Calculated properties

compound & symmetry & case & method & calculated band gap [eV] & experiment \\
\hline
Ba$_2$ZrSnO$_6$ & P4/mmm & biaxially strained by -2.4% in the (110) plane & DFT-PBEsol & 3.66 & unstrained BaZr0.5Sn0.5O3 (alloy, Pm-3m): band gap = 4.2 eV (UV-vis diffuse reflectance at room temperature) \\
monoclinic hafnia & - & +2% uniaxial deformation along [010], cell otherwise fixed & HSE06@PBE & 5.81 & unstrained HfO2 (monoclinic, P21/c): band gap = 5.7 eV \\
ScIn2AlO6 & R3 & - & DFT-PBEsol & 2.87 & - \\
Ag$_5$NiSn$_2$ & Pmm2 & +2.4% uniaxial deformation along [001], cell otherwise fixed & DFT (LDA) & 0.00 & - \\